1. GaInNb6 (Pm-3), uniaxial strain ε = +1.2% along [111]: DFT (PBEsol) (remark: doubtful: the cells may differ in a second way, such as a distortion that only some of them made, so their differences needn't come from the stated change) density of states within about 0.2 eV of the Fermi energy 1.351 states/eV per atom, E_strain -0.494 meV atom⁻¹
2. L10 NiFe (P4/mmm), +2.25% shear strain between [001] and [100]: PBEsol+SOC density of states within about 0.2 eV of the Fermi energy 0.637 states/eV per atom, largest atomic spin magnetic moment 2.529 μB, maximum absolute local orbital moment 0.046 μB [measured: unstrained NiFe (alloy, Fm-3m): ordered moment = 2.6 μB (for Fe, neutron diffuse scattering)]
3. Ga2CdPtBa (I-4m2): r²SCAN-L density of states within about 0.2 eV of the Fermi energy 0.640 states/eV per atom
4. Hf2VSSe5 (Cm): optB88-vdW density of states within about 0.2 eV of the Fermi energy 0.491 states/eV per atom, spin polarization around the Fermi energy 80.57 %, largest atomic spin magnetic moment 1.229 μB
5. Ni5GeAs (P4/mmm): OFR2 density of states within about 0.2 eV of the Fermi energy 0.606 states/eV per atom
6. Ag2Pd5Sb (I4/mmm): HSE06 hybrid DFT density of states within about 0.2 eV of the Fermi energy 0.312 states/eV per atom
7. HfRhGa (P-62m): HSE06 hybrid DFT (remark: doubtful) density of states within about 0.2 eV of the Fermi energy 0.300 states/eV per atom
8. Cu2Se3 (Cmcm), (010) in-plane biaxial strain of +2.4%, no out-of-plane cell relaxation: mBEEF density of states within about 0.2 eV of the Fermi energy 0.506 states/eV per atom